First-principles data

compound  space group  measured  method  remark  second-order elastic constant C33 [GPa]  second-order elastic constant C44 [GPa]  second-order elastic constant C66 [GPa]
ScF3  Pm-3m  -  AM05  -  243  19.0  19.0
hcp terbium metal  -  C33 72.25 GPa (α, hcp, single crystal, 300 K, adiabatic), C44 21.4 GPa (single crystal, 295 K, ultrasonic pulse superposition)  LAK  -  80.8  27.3  27.9
galenobismutite (Bi₂PbS₄)  -  -  BEEF-vdW  it relaxed far from the starting structure  71.3  25.0  6.2
neighborite (sodium magnesium fluoride)  -  -  revPBE  -  106  36.9  38.9
ZrB₁₂ (zirconium dodecaboride)  Fm-3m  C44 265 GPa (low-temperature measurement)  SCAN  -  466  269  269
rock salt titanium monocarbide  Fm-3m  C44 175 GPa (cubic, single crystal, 298 K)  r2SCANh  -  545  202  202
alpha-zirconium  P6₃/mmc  C33 165.17 GPa (α (hcp), single crystal, 298 K, adiabatic), C44 32 GPa (single crystal, ultrasonic), C66 43.2 GPa (α, single crystal, 73 K)  BEEF-vdW  -  167  27.7  44.0
V (vanadium)  Im-3m  C44 42.6 GPa (single crystal)  rev-vdW-DF2  -  274  14.5  14.5